First-principles data

Q: What does LDA give for Bi$_{4}$SbO$_{4}$I in C2/m, #12 (remark: doubtful: it includes the strain energy of another functional's geometry)?
A: The ΔE$_{f}$ is -1.14 eV per atom.

Task: estimate the HSE result for K3CrF7 in P4/mbm (spins ferromagnetic).
Answer: maximum local spin moment 1.966 μ_B

Q: What does PET-OMat-S (machine-learned potential) give for TiSiC$_{2}$ in Cm, #8 (biaxial ε$_{∥}$ = +1.6%, (001) plane)?
A: The volume per atom is 12.1 Å³/atom.

Task: estimate the HSEsol result for Cr$_{2}$AlO$_{4}$ in I4$_{1}$/amd, #141.
Answer: calculated E$_{gap}$ 0.00 eV

Q: What does GGA-PBEsol give for monoclinic CoGe (biaxial ε$_{∥}$ = -0.8%, (001) plane)?
A: The electronic density of states near the Fermi level (within about 0.2 eV) is 0.544 states/eV per atom, the energy relative to the unstrained structure is 1.808 meV/atom and the mean in-plane stress σ$_{∥}$ (positive = tensile) is -2.680 GPa.

Task: estimate the PBE+D3(BJ) result for AuGaCl$_{4}$ in C2/m, #12.
Answer: volume per atom 23.5 Å³/atom

Task: estimate the GGA-PBE result for A-type Y2O3 in P-3m1.
Answer: calculated E$_{gap}$ 4.17 eV
In the lab, Y2O3 (Ia-3) shows a band gap of 5.6 eV (approximate).

Q: What does SCAN give for LiZnN in P-43m?
A: The calculated E$_{gap}$ is 1.08 eV.
Experimentally, LiZnN (F-43m) has a band gap of 1.98 eV (photoacoustic spectroscopy).

Task: estimate the PET-OMat-S (machine-learned potential) result for WMoN$_{2}$ in Pmm2, #25.
Answer: compression modulus 354 GPa

Task: estimate the revPBE result for Hg$_{2}$SSe in P$\bar{4}$m2, #115 (biaxial ε$_{∥}$ = +0.5%, (001) plane) (remark: doubtful: it includes the strain energy of another functional's geometry).
Answer: energy relative to the unstrained structure -0.420 meV/atom

Task: estimate the PBE+D3(BJ) result for PbCd$_{2}$ZnSe$_{4}$ in P3m1, #156 (external pressure of 3 GPa).
Answer: calculated E$_{gap}$ 1.03 eV

Task: estimate the HSEsol result for YLuAl2O6 in I-42m.
Answer: calculated lowest direct bandgap 5.367 eV

Task: estimate the GGA-PBEsol result for Hf$_{2}$Ti$_{2}$C$_{3}$N in R3m, #160 (uniaxial strain ∥ [1$\bar{1}$00]: +1.6%).
Answer: electronic density of states near the Fermi level (within about 0.2 eV) 0.183 states/eV per atom, energy relative to the unstrained structure 4.008 meV/atom and σ (uniaxial, tension positive) 7.248 GPa

Task: estimate the GGA-PBEsol result for In$_{2}$GaAlO$_{6}$ in P$\bar{6}$m2, #187 (biaxial ε$_{∥}$ = -0.75%, (0001) plane).
Answer: calculated lowest direct bandgap 1.920 eV

Q: What does SevenNet-l3i5 (machine-learned potential) give for Y4PSe3 in Pm-3m (on the lattice of Y4PTe3)?
A: The compression modulus is 32 GPa.

Q: What does GGA-PBE give for SnNb3C2Ge2 in P3m1?
A: The ρ$_{calc}$ is 6.562 g cm⁻³, the average distance from each atom to its closest neighbor is 2.276 angstrom, the cell parameter a is 3.305 angstrom, the cell length c is 15.16 angstrom and the Nb-site bond distance averaged over the first neighbor shell is 2.468 angstrom.

Task: estimate the PET-MAD-S 1.6 (machine-learned potential) result for a 2D sheet of YI$_{3}$ (using the SbI$_{3}$ cell parameters).
Answer: lowest zone-center optical phonon frequency (negative if imaginary) 32.27 cm⁻¹

Q: What does r²SCAN give for Ba$_{2}$TiSnO$_{6}$ in P4/mmm, #123 (biaxial ε$_{∥}$ = +3%, (001) plane)?
A: The calculated lowest direct bandgap is 2.366 eV.

Q: What does TPSS give for WSTe in P$\bar{6}$m2, #187 (remark: doubtful: it includes the strain energy of another functional's geometry)?
A: The ΔE$_{f}$ is -0.33 eV per atom.

Q: What does PBE+D3(BJ) give for NbWS$_{4}$ in P$\bar{6}$m2, #187 (biaxial ε$_{∥}$ = +3%, (0001) plane)?
A: The electronic density of states near the Fermi level (within about 0.2 eV) is 0.464 states/eV per atom, the energy relative to the unstrained structure is 27.11 meV/atom and the mean in-plane stress σ$_{∥}$ (positive = tensile) is 7.371 GPa.

Q: What does GGA-PBE give for argutite (GeO$_{2}$)?
A: The ΔE$_{f}$ is -1.47 eV per atom.
Measurements on it find a formation enthalpy of -580.1 kJ/mol (298.15 K).

Q: What does GGA-PBE give for Al$_{8}$P$_{7}$As in R3m, #160?
A: The hole effective mass (harmonic mean over directions) is 0.406 mₑ.

Task: estimate the GGA-PBE result for RuCuAl in F$\bar{4}$3m, #216 (biaxial ε$_{∥}$ = -3%, (111) plane).
Answer: energy relative to the unstrained structure 8.294 meV/atom and mean in-plane stress σ$_{∥}$ (positive = tensile) -2.928 GPa

Q: What does B3PW91 give for B3 AlSb?
A: The calculated lowest direct bandgap is 2.413 eV.
Experiment gives it a smallest direct gap of 2.3 eV.

Q: What does MEAM (force field) give for Mn$_{2}$FeNi$_{9}$ in Cmmm, #65 (biaxial ε$_{∥}$ = -2%, (001) plane)?
A: The energy relative to the unstrained structure is 6.499 meV/atom and the mean in-plane stress σ$_{∥}$ (positive = tensile) is -4.750 GPa.

Task: estimate the rev-vdW-DF2 result for MnNi$_{2}$SnS$_{6}$ in Cm, #8 ((001) in-plane biaxial strain of +3%, no out-of-plane cell relaxation).
Answer: average distance from each atom to its closest neighbor 2.238 angstrom, min. S–1NN distance 2.079 angstrom and longest S bond length in the first coordination shell 2.613 angstrom

Task: estimate the PBE+U result for Eu3Pd20As6 in Fm-3m.
Answer: cell parameter a 12.67 angstrom

Q: What does HSEsol give for a 2D sheet of WVTe$_{4}$ (using the WMoTe$_{4}$ cell parameters)?
A: The net magnetization is 0.17 μB per atom.

Q: What does PET-OMat-S (machine-learned potential) give for TiO$_{2}$ in P6$_{2}$22, #180 (biaxial ε$_{∥}$ = +2%, (10$\bar{1}$0) plane)?
A: The energy relative to the unstrained structure is 4.194 meV/atom and the mean in-plane stress σ$_{∥}$ (positive = tensile) is 1.734 GPa.

Q: What does rev-vdW-DF2 give for As2STe2 in Cm?
A: The volume per atom is 26.6 Å³/atom.

Task: estimate the MACE-MPA-0 (machine-learned potential) result for Lu2CuS4 in I4/mmm.
Answer: lowest zone-center optical phonon frequency (negative if imaginary) -164.3 cm⁻¹

Task: estimate the r²SCAN result for TaNb in Cmmm.
Answer: volume per atom 18.1 Å³/atom